Task: estimate the HSE06 result for IrCu₄Ag (P3m1, trigonal).
Answer: calculated energy gap 0.0 eV

Task: estimate the HSE06+D3(BJ) result for Ag₈CuSn₃ (P3m1, trigonal) (2 GPa).
Answer: calculated energy gap 0.0 eV

Q: What does sX-LDA give for PbMoF₆ (P312, trigonal)?
A: The calculated energy gap is 2.1 eV.

Q: What does HSE06 give for rhombohedral double perovskite Ba₂BiTaO₆ (remark: doubtful: the cell's symmetry or starting geometry may have kept it from a lower structure)?
A: The calculated energy gap is 3.6 eV.
Experiment gives Ba2BiTaO6 (R-3) a band gap of 3.2 eV (film, 40 nm, optical absorption).

Task: estimate the GW (G0W0 from r2SCAN) result for GaAl₃P₄ (Pmm2, orthorhombic) ((100) in-plane biaxial strain of +1.5%, no out-of-plane cell relaxation).
Answer: calculated energy gap 2.5 eV

Q: What does HSE06 give for PtI₂Br (C2/c, monoclinic) ((001) in-plane biaxial strain of -2%)?
A: The calculated energy gap is 1.1 eV.

Task: estimate the optPBE-vdW result for Cu2HgSnTe4 (I-42m) (-1.5% biaxial strain in the (100) plane).
Answer: calculated energy gap 0.0 eV

Q: What does r2SCAN+SOC give for cubic GeTe (Fm-3m) (at 2 GPa) (remark: doubtful: the gap is so narrow that the bands may be crossed or inverted)?
A: The calculated energy gap is 0.0 eV.
When GeTe (distorted rock salt, R3m) at ambient pressure is measured, the band gap is 0.6 eV.

Task: estimate the rVV10 result for CoPtBr6 (C2/m) (spins alternating (010) planes).
Answer: calculated energy gap 0.5 eV

Task: estimate the HSE06 result for HfTaSeTe₃ (Pm, monoclinic) ((001) in-plane biaxial strain of -1%).
Answer: calculated energy gap 0.0 eV

Q: What does WC give for Sc5Ag4Cd (P4/mmm)?
A: The calculated energy gap is 0.0 eV.

Q: What does HSE06 give for La₃Pt₂CuIn₃ (P6̄2m, hexagonal) ([0001]–[11̄00] shear strain: +1.5%)?
A: The calculated energy gap is 0.0 eV.